DFT results

| Formula | Space group | Case | Method | Remark | Theoretical lowest direct band-gap energy E_dir [eV] | measured |
|---|---|---|---|---|---|---|
| ZnSiN2 | R-3m | +3.6% shear strain between [0001] and [11-20] | DFT (LDA) | - | 2.581 | - |
| Al₃V₃N₈ | Pm, monoclinic | +1.5% (100) biaxial strain, out-of-plane dimension fixed | DFT-r2SCAN | - | 0.814 | - |
| Mg₃CdZn₂O₆ | Cm, monoclinic | uniaxially strained by +1.5% along [010] | DFT-PBEsol | - | 1.299 | - |
| WSSe | - | two-dimensional structure | DFT-r2SCAN | - | 1.798 | - |
| zinc blende Si₀.₅Ge₀.₅ | - | - | DFT-PBE | - | 1.369 | - |
| CdCl2 | - | sheet | DFT-HSE06 | - | 5.537 | - |
| 3C-SiC | F-43m | +2.4% uniaxial strain along [001] | GW (G0W0 from PBE) | - | 5.558 | unstrained SiC (cubic, F-43m): smallest direct gap = 6.0 eV (300 K) |
| Ga₂CS | R3m, rhombohedral | - | GW (G0W0 from PBE) | - | 1.927 | - |
| ordered Ge₀.₇₅Si₀.₂₅ | R3m, rhombohedral | under +3.6% shear between [0001] and [112̄0] | WC | doubtful: the gap is so narrow that the bands may be crossed or inverted | 0.193 | - |
| ordered Sn₀.₅Ge₀.₅O₂ | P4̄2₁m, tetragonal | - | DFT-r2SCAN | - | 1.776 | - |
| NaLiSiH₆ | F4̄3m, cubic | uniaxially strained by -0.5% along [111] | DFT-PBEsol | - | 1.700 | - |
| WMoS4 | P-6m2 | +2% biaxial strain in the (0001) plane | optB88-vdW | - | 1.353 | unstrained Mo0.5W0.5S2 (alloy, P63/mmc): smallest direct gap = 1.86 eV (300 K, A exciton transition energy, exciton binding not added) |
| tetragonal YOCl | P4/nmm | +1.12% shear strain between [001] and [100] | DFT-r2SCAN | - | 5.609 | - |
| Li₂TaNbO₆ | R3̄, rhombohedral | uniaxially strained by +1% along [112̄0] | DFT-PBEsol | - | 2.941 | - |
| ordered Ga₀.₅Al₀.₅N | R3m, rhombohedral | - | HSE06@PBE | - | 3.808 | - |
| cubic SbRb₃ | - | - | DFT-r2SCAN | - | 1.197 | band gap = 1.0 eV (cubic, Li3Bi type, p-type) |
| low cristobalite (silicon dioxide) | - | uniaxially strained by +1.2% along [100] | DFT-PBEsol | - | 5.532 | unstrained SiO2 (P42/mnm): optical gap = 8.75 eV (single crystal, 290 K, optical absorption threshold) |
| Mg₂ZnO₃ | P3̄m1, trigonal | biaxial ε∥ = +1%, (112̄0) plane | SCAN | - | 3.717 | - |
| lanthanum scandate | R3̄c, rhombohedral | cell parameters taken from LaLuO₃ | DFT-r2SCAN | - | 4.345 | unstrained LaScO3 (Pnma): band gap = 6.0 eV (onset of optical conductivity) |
| ordered CdSe₀.₆₂₅Te₀.₃₇₅ | P3m1, trigonal | - | revPBE | - | 0.271 | - |
| ordered Sn₀.₅Si₀.₅O₂ | Cmmm, orthorhombic | - | DFT-PBEsol | - | 2.136 | - |
| SiMoN₂F₄ | Amm2, orthorhombic | - | rev-vdW-DF2 | - | 2.359 | - |
| GeBiSb₃S₇ | P3m1, trigonal | pressure: 2 GPa | r²SCAN+rVV10 | - | 0.434 | - |
| ordered Ga₀.₅Al₁.₅O₃ | Cm, monoclinic | - | HSE06@PBE | - | 5.844 | Ga0.5Al1.5O3 (alloy, R-3c): band gap = 7.88 eV (film, XPS energy-loss onset) |